At the PET-OMat-S (machine-learned potential) level, Zn₃Hg₂S₅ in R3m, No. 160 shows an average volume per atom of 23 Å³/atom.

At the SevenNet-l3i5 (machine-learned potential) level, Mg₃Ag in P6₃/mmc, No. 194 shows an average volume per atom of 20 Å³/atom.

At the PBE level, Ag₅Mg₂ in C2/m, No. 12 shows an average volume per atom of 18 Å³/atom.

At the PBEsol level, the (010) surface of In2GaP3 in Imm2 (12.1 Å film) shows a surface formation energy of 0.7 J/m^2.

According to r2SCAN+SOC, a SnInAu(112̄0) slab in R3̄m, No. 166 (slab thickness = 7.0 Å) (remark: doubtful) has a density of states within about 0.2 eV of the Fermi energy of 0.431 states/eV per atom.

According to PBEsol, Ge replacing Al (site 2 of 3) in Al₃Ga₂As₃Sb₂ in Cm, No. 8 (1 of 9 replaced) has a cell length a of 7.232 Å, a b-axis length of 4.172 Å, a unit-cell parameter c of 17.01 Å, a ⟨dNN⟩ (dopant site, 4-fold coordination) of 2.552 Å and a change in cell volume per atom of 0.633 %.

According to PET-OMat-S (machine-learned potential), a Ga₂NiSe₄(101) slab in I4̄2m, No. 121 (slab thickness = 9.8 Å) has a surface formation energy of 0.4 J/m^2.

At the PBE+D3(BJ) level, a neutral P vacancy in Mg4P2Se in P4/mmm (28-atom cell) shows a density of states within about 0.4 eV of the Fermi energy of 0.230 states/eV per atom.

At the PBE+D3(BJ) level, a HP3-silicon disulfide(110) slab (slab thickness = 8.0 Å) shows an ionisation energy of 6.7 eV.

According to PBEsol, Zn substituting for Ga (site 3 of 4) in SrGa2As2 in P2/m (6.25% Zn) has a cell length a of 9.514 Å, a b-axis length of 4.064 Å, a unit-cell parameter c of 12.51 Å, a ⟨dNN⟩ (dopant site, 4-fold coordination) of 2.476 Å and a change in cell volume per atom of -0.254 %.

At the MACE-MPA-0 (machine-learned potential) level, TaSi₃C₂Ge₂ in P3m1, No. 156 shows an average volume per atom of 16 Å³/atom.

According to PBE+D3(BJ), the neutral S vacancy (site 2 of 2) in GeSSe in P3m1, No. 156 (simulation box of 24 atoms) has a density of states within about 0.4 eV of the Fermi energy of 0.223 states/eV per atom.

According to rev-vdW-DF2, a 2D slab of WNbSe₄ in C2/m, No. 12 (2-layer slab) has a vacuum work function of 5.5 eV.

According to MACE-MPA-0 (machine-learned potential), a 2D slab of Pb₈SeS₇ (remark: doubtful: the cell and its end members may not have kept one structure) has a ΔE_mix vs. isostructural 2D PbSe and 2D PbS of 0.688 meV atom⁻¹.

At the PBE level, HgCuNaI₄ in P222, No. 16 shows a cell length a of 6.371 Å, a b-axis length of 6.370 Å, a unit-cell parameter c of 7.165 Å, a density ρ of 4.538 g/cm3, an average nearest-neighbor distance ⟨dNN⟩ of 2.738 Å and an avg. distance from Na to its 4 NNs of 3.093 Å.

At the PET-OMAD-S+D3(BJ) (machine-learned potential) level, Al₄As₃P in P4̄3m, No. 215 shows an average volume per atom of 22 Å³/atom.

According to PBE0@PBE, hexagonal barium chloride has a theoretical minimum vertical band gap of 6.614 eV.

According to PBEsol, chalcopyrite AgAlS2 in I-42d has a theoretical largest gap near EF of 1.991 eV and a theoretical E_gap (HOMO-LUMO) of 1.991 eV. In experiments on it, the band gap is 3.19 eV (the energy of the direct band-edge exciton, at 300 K, by thermoreflectance spectroscopy, on a single crystal).

According to MACE-MPA-0 (machine-learned potential), the neutral O vacancy (site 4 of 6) in GaAlIn₂O₆ in Cm, No. 8 (supercell size: 30 atoms, reference: pure elements) has a defect formation energy of 4.9 eV.

At the PBEsol level, LiGeTaO5 in Pnma (remark: doubtful: it includes the strain energy of another functional's geometry) shows an enthalpy of formation of -2.4 eV/atom.

According to PBEsol+D3, the (0001) surface of Cu3Sn in P63/mmc (4.3 Å film) has a vacuum work function of 4.5 eV.

According to HSE06@PBE, a 2D slab of PtSnS₄ in C2/m, No. 12 (4-layer slab) has an electron affinity χ of 4.9 eV.

According to LDA, a Mg₂SrN₂(112̄0) slab in P3̄m1, No. 164 (slab thickness = 7.3 Å) (remark: doubtful: it includes the strain energy of another functional's geometry) has a surface formation energy of 1.5 J/m^2.

According to LDA, a VTa₂C₃(110) slab in I4/mmm, No. 139 (slab thickness = 8.8 Å) (remark: doubtful: it includes the strain energy of another functional's geometry) has a surface formation energy of 2.0 J/m^2.